Computed values

[vdW-DF-cx] rock-salt BaSe in Fm-3m: shear modulus of a randomly oriented polycrystal = 22.7 GPa, orientation-averaged Young's modulus = 57.3 GPa, Poisson's ratio (polycrystalline average) = 0.262, elastic tensor component C11 = 95.9 GPa, elastic tensor component C12 = 12.2 GPa, elastic tensor component C13 = 12.2 GPa
[r²SCAN+D3] Bi2MnTe4 in R-3m (remark: D3 may have made this false): shear modulus of a randomly oriented polycrystal = 18.6 GPa, orientation-averaged Young's modulus = 46.8 GPa, Poisson's ratio (polycrystalline average) = 0.254, elastic tensor component C11 = 70.7 GPa, elastic tensor component C12 = 23.0 GPa, elastic tensor component C13 = 18.9 GPa
[LDA] rock-salt EuSe: shear modulus of a randomly oriented polycrystal = 39.6 GPa, orientation-averaged Young's modulus = 96.7 GPa, Poisson's ratio (polycrystalline average) = 0.220, elastic tensor component C11 = 159 GPa, elastic tensor component C12 = 6.9 GPa, elastic tensor component C13 = 6.9 GPa; vs experimental value: C11 116 GPa (cubic, 77 K), C12 12 GPa (cubic, 77 K)
[r2SCAN] uvarovite (Ca₃Cr₂Si₃O₁₂): shear modulus of a randomly oriented polycrystal = 95.8 GPa, orientation-averaged Young's modulus = 241 GPa, Poisson's ratio (polycrystalline average) = 0.255, elastic tensor component C11 = 313 GPa, elastic tensor component C12 = 89.4 GPa, elastic tensor component C13 = 89.4 GPa; vs experimental value: shear modulus 92 GPa (uvarovite, garnet, single crystal, 298 K), C11 304 GPa (uvarovite, garnet, single crystal, 298 K), C12 91 GPa (uvarovite, garnet, single crystal, 298 K)
[BLYP] BeAl₂O₄ in Pnma, orthorhombic: shear modulus of a randomly oriented polycrystal = 141 GPa, orientation-averaged Young's modulus = 344 GPa, Poisson's ratio (polycrystalline average) = 0.222, elastic tensor component C11 = 390 GPa, elastic tensor component C12 = 112 GPa, elastic tensor component C13 = 90.0 GPa; vs experimental value: shear modulus 160 GPa (chrysoberyl, single crystal, 298 K, isotropic average), Young's modulus 446 GPa, Poisson's ratio 0.3
[r²SCAN0] Cr₂GaC in P6₃/mmc, hexagonal: shear modulus of a randomly oriented polycrystal = 103 GPa, orientation-averaged Young's modulus = 250 GPa, Poisson's ratio (polycrystalline average) = 0.213, elastic tensor component C11 = 301 GPa, elastic tensor component C12 = 92.1 GPa, elastic tensor component C13 = 61.9 GPa
[rev-vdW-DF2] tistarite (Ti₂O₃): shear modulus of a randomly oriented polycrystal = 88.7 GPa, orientation-averaged Young's modulus = 235 GPa, Poisson's ratio (polycrystalline average) = 0.325, elastic tensor component C11 = 344 GPa, elastic tensor component C12 = 168 GPa, elastic tensor component C13 = 169 GPa; vs experimental value: shear modulus 94.5 GPa, Poisson's ratio 0.303 (α-Al2O3 type, 300 K, Hill average of single-crystal constants, ultrasonic pulse)
[optB88-vdW] rock-salt NaCl in Fm-3m: shear modulus of a randomly oriented polycrystal = 16.8 GPa, orientation-averaged Young's modulus = 41.9 GPa, Poisson's ratio (polycrystalline average) = 0.246, elastic tensor component C11 = 60.2 GPa, elastic tensor component C12 = 11.0 GPa, elastic tensor component C13 = 11.0 GPa; vs experimental value: shear modulus 14.5 GPa (rock salt, 300 K, Hill average of measured single-crystal elastic constants, Brillouin scattering), Young's modulus 40 GPa (polycrystal, hot forged), Poisson's ratio 0.25 (cubic, polycrystal, 293 K), C11 49.47 GPa (cubic, single crystal, 298 K), C12 12.4 GPa (cubic, single crystal)
[revPBE] clinopyroxene CaFeSi₂O₆: shear modulus of a randomly oriented polycrystal = 48.2 GPa, orientation-averaged Young's modulus = 123 GPa, Poisson's ratio (polycrystalline average) = 0.273, elastic tensor component C11 = 181 GPa, elastic tensor component C12 = 53.2 GPa, elastic tensor component C13 = 54.0 GPa; vs experimental value: shear modulus 61.8 GPa (Brillouin scattering)
[r²SCAN+D4] Mg₁₀Si₃O₁₄(OH)₄ in Pnn2, orthorhombic: shear modulus of a randomly oriented polycrystal = 102 GPa, orientation-averaged Young's modulus = 250 GPa, Poisson's ratio (polycrystalline average) = 0.230, elastic tensor component C11 = 288 GPa, elastic tensor component C12 = 70.8 GPa, elastic tensor component C13 = 96.2 GPa; vs experimental value: Mg10Si3O14(OH)4 (superhydrous B, Pnnm): shear modulus 96.99 GPa (Hill average of single-crystal elastic constants), Poisson's ratio 0.24 (Hill average of single-crystal elastic constants)
[vdW-DF3-opt2] wolframite-type MgWO₄: shear modulus of a randomly oriented polycrystal = 66.5 GPa, orientation-averaged Young's modulus = 173 GPa, Poisson's ratio (polycrystalline average) = 0.299, elastic tensor component C11 = 218 GPa, elastic tensor component C12 = 100 GPa, elastic tensor component C13 = 99.6 GPa
[HSEsol] jacobsite (MnFe₂O₄): shear modulus of a randomly oriented polycrystal = 68.3 GPa, orientation-averaged Young's modulus = 183 GPa, Poisson's ratio (polycrystalline average) = 0.336, elastic tensor component C11 = 246 GPa, elastic tensor component C12 = 155 GPa, elastic tensor component C13 = 155 GPa
[revTPSS] gray As: shear modulus of a randomly oriented polycrystal = 33.5 GPa, orientation-averaged Young's modulus = 81.0 GPa, Poisson's ratio (polycrystalline average) = 0.209, elastic tensor component C11 = 133 GPa, elastic tensor component C12 = 43.5 GPa, elastic tensor component C13 = 28.4 GPa; vs experimental value: Young's modulus 39.8 GPa, C11 130.2 GPa (single crystal, ultrasonic pulse echo), C12 19.7 GPa (α-As), C13 62.3 GPa (295 K, quoted from Pace et al.)
[RPBE] Mn₇SiO₁₂ in I4₁/acd, tetragonal: shear modulus of a randomly oriented polycrystal = 63.1 GPa, orientation-averaged Young's modulus = 166 GPa, Poisson's ratio (polycrystalline average) = 0.316
[vdW-DF-cx] tetragonal TlInSe₂: shear modulus of a randomly oriented polycrystal = 16.2 GPa, orientation-averaged Young's modulus = 41.4 GPa, Poisson's ratio (polycrystalline average) = 0.278, elastic tensor component C11 = 48.5 GPa, elastic tensor component C12 = 18.4 GPa, elastic tensor component C13 = 18.3 GPa; vs experimental value: C11 42.11 GPa (single crystal, ultrasonic pulse-echo overlap), C12 12.59 GPa (single crystal, ultrasonic pulse-echo overlap), C13 8.93 GPa (single crystal, ultrasonic pulse-echo overlap)
[B3LYP] Pb in Fm-3m: shear modulus of a randomly oriented polycrystal = 9.49 GPa, orientation-averaged Young's modulus = 26.3 GPa, Poisson's ratio (polycrystalline average) = 0.385, elastic tensor component C11 = 47.6 GPa, elastic tensor component C12 = 33.4 GPa, elastic tensor component C13 = 33.4 GPa; vs experimental value: shear modulus 5.4 GPa (polycrystal, rolled), Young's modulus 16 GPa (thin rod), Poisson's ratio 0.44 (cast), C11 49.66 GPa (fcc, single crystal, 296 K), C12 39.2 GPa (single crystal, 293 K, ultrasonic)
[r²SCAN+D3] hexagonal CrH: shear modulus of a randomly oriented polycrystal = 106 GPa, orientation-averaged Young's modulus = 232 GPa, Poisson's ratio (polycrystalline average) = 0.0944, elastic tensor component C11 = 227 GPa, elastic tensor component C12 = 11.4 GPa, elastic tensor component C13 = 42.0 GPa
[PBE+U] orthorhombic CrAs: shear modulus of a randomly oriented polycrystal = 41.8 GPa, orientation-averaged Young's modulus = 107 GPa, Poisson's ratio (polycrystalline average) = 0.286, elastic tensor component C11 = 121 GPa, elastic tensor component C12 = 60.0 GPa, elastic tensor component C13 = 63.3 GPa
[r²SCAN+rVV10] hcp Hf in P6₃/mmc, hexagonal: shear modulus of a randomly oriented polycrystal = 62.8 GPa, orientation-averaged Young's modulus = 159 GPa, Poisson's ratio (polycrystalline average) = 0.265, elastic tensor component C11 = 196 GPa, elastic tensor component C12 = 73.8 GPa, elastic tensor component C13 = 66.7 GPa; vs experimental value: shear modulus 56 GPa (hcp, polycrystal, 298 K), Young's modulus 138 GPa (hcp), Poisson's ratio 0.289 (hcp), C11 181.1 GPa (α, hcp, single crystal, 298 K, adiabatic), C12 77.2 GPa (single crystal, 300 K), C13 66.1 GPa (hcp, single crystal, 298 K, contains 4.1 mass% Zr)
[MS2] NaCl-type YbSe: shear modulus of a randomly oriented polycrystal = 43.7 GPa, orientation-averaged Young's modulus = 105 GPa, Poisson's ratio (polycrystalline average) = 0.199, elastic tensor component C11 = 160 GPa, elastic tensor component C12 = 7.1 GPa, elastic tensor component C13 = 7.1 GPa
[r2SCAN] matlockite-type SrClF in P4/nmm, tetragonal: shear modulus of a randomly oriented polycrystal = 27.5 GPa, orientation-averaged Young's modulus = 70.7 GPa, Poisson's ratio (polycrystalline average) = 0.284, elastic tensor component C11 = 94.9 GPa, elastic tensor component C12 = 28.5 GPa, elastic tensor component C13 = 42.1 GPa; vs experimental value: C11 93.8 GPa (ultrasonic and Brillouin scattering), C12 29.6 GPa (ultrasonic and Brillouin scattering)
[B3LYP] InAs: shear modulus of a randomly oriented polycrystal = 28.8 GPa, orientation-averaged Young's modulus = 72.2 GPa, Poisson's ratio (polycrystalline average) = 0.254, elastic tensor component C11 = 74.9 GPa, elastic tensor component C12 = 35.8 GPa, elastic tensor component C13 = 35.8 GPa; vs experimental value: shear modulus 31.4 GPa (zincblende, isotropic polycrystal average), Young's modulus 74 GPa, Poisson's ratio 0.3, C11 83.29 GPa (zincblende, 298 K, n-type, ultrasound), C12 45.26 GPa (zinc blende, 300 K)
[r²SCAN+D4] NiO in Fm-3m: shear modulus of a randomly oriented polycrystal = 102 GPa, orientation-averaged Young's modulus = 266 GPa, Poisson's ratio (polycrystalline average) = 0.302, elastic tensor component C11 = 414 GPa, elastic tensor component C12 = 129 GPa, elastic tensor component C13 = 129 GPa; vs experimental value: shear modulus 90.8 GPa (at 298 K, from the elastic constants), Young's modulus 231.9 GPa (single crystal, 298 K), Poisson's ratio 0.28 (single crystal, 298 K), C11 271 GPa (298 K, ultrasonic), C12 125 GPa (NaCl-type, 296 K)
[rev-vdW-DF2] rock-salt EuS in Fm3̄m, cubic: shear modulus of a randomly oriented polycrystal = 42.2 GPa, orientation-averaged Young's modulus = 102 GPa, Poisson's ratio (polycrystalline average) = 0.206, elastic tensor component C11 = 155 GPa, elastic tensor component C12 = 9.0 GPa, elastic tensor component C13 = 9.0 GPa; vs experimental value: C11 131 GPa (cubic, 77 K), C12 11 GPa (ultrasonic velocity)
[r²SCAN+rVV10] matlockite-type PbBrF: shear modulus of a randomly oriented polycrystal = 20.2 GPa, orientation-averaged Young's modulus = 53.4 GPa, Poisson's ratio (polycrystalline average) = 0.319, elastic tensor component C11 = 83.8 GPa, elastic tensor component C12 = 44.3 GPa, elastic tensor component C13 = 40.0 GPa
[rVV10] 2H-MoSe₂: shear modulus of a randomly oriented polycrystal = 30.6 GPa, orientation-averaged Young's modulus = 76.1 GPa, Poisson's ratio (polycrystalline average) = 0.242, elastic tensor component C11 = 160 GPa, elastic tensor component C12 = 41.3 GPa, elastic tensor component C13 = 14.1 GPa; vs experimental value: C11 191 GPa (single crystal, micro-Brillouin light scattering), C12 49 GPa (single crystal, micro-Brillouin light scattering)
[r²SCAN+D4] rhombohedral LaAlO3 in R-3c: shear modulus of a randomly oriented polycrystal = 111 GPa, orientation-averaged Young's modulus = 283 GPa, Poisson's ratio (polycrystalline average) = 0.269, elastic tensor component C11 = 358 GPa, elastic tensor component C12 = 141 GPa, elastic tensor component C13 = 106 GPa; vs experimental value: C11 337 GPa (Brillouin scattering and ultrasound), C12 151 GPa (Brillouin scattering and ultrasound), C13 93 GPa (Brillouin scattering and ultrasound)
[HSEsol] B2 CsBr: shear modulus of a randomly oriented polycrystal = 9.70 GPa, orientation-averaged Young's modulus = 24.2 GPa, Poisson's ratio (polycrystalline average) = 0.249, elastic tensor component C11 = 31.9 GPa, elastic tensor component C12 = 8.2 GPa, elastic tensor component C13 = 8.2 GPa; vs experimental value: shear modulus 8.8 GPa, Young's modulus 22.7 GPa (polycrystal, 260 K, Hill average computed from single-crystal elastic constants), Poisson's ratio 0.257 (polycrystal, 300 K, Hill average computed from single-crystal elastic constants), C11 30 GPa (300 K), C12 8.07 GPa (CsCl type, single crystal, 298 K, adiabatic)
[rev-vdW-DF2] BaMnF4 in Cmc21: shear modulus of a randomly oriented polycrystal = 21.2 GPa, orientation-averaged Young's modulus = 56.4 GPa, Poisson's ratio (polycrystalline average) = 0.328, elastic tensor component C11 = 133 GPa, elastic tensor component C12 = 40.9 GPa, elastic tensor component C13 = 57.9 GPa
[RPBE] triclinic CuWO4 in P-1 (remark: it relaxed far from the starting structure): shear modulus of a randomly oriented polycrystal = 27.7 GPa, orientation-averaged Young's modulus = 70.6 GPa, Poisson's ratio (polycrystalline average) = 0.276, elastic tensor component C11 = 111 GPa, elastic tensor component C12 = 68.0 GPa, elastic tensor component C13 = 65.4 GPa
[vdW-DF2] Al₂SiO₄(OH)₂ in Pnma, orthorhombic: shear modulus of a randomly oriented polycrystal = 97.9 GPa, orientation-averaged Young's modulus = 239 GPa, Poisson's ratio (polycrystalline average) = 0.222, elastic tensor component C11 = 315 GPa, elastic tensor component C12 = 73.6 GPa, elastic tensor component C13 = 105 GPa
[LAK] Bi₂Ge₃O₉ in P6₃/m, hexagonal: shear modulus of a randomly oriented polycrystal = 36.1 GPa, orientation-averaged Young's modulus = 87.2 GPa, Poisson's ratio (polycrystalline average) = 0.208, elastic tensor component C11 = 106 GPa, elastic tensor component C12 = 23.1 GPa, elastic tensor component C13 = 27.8 GPa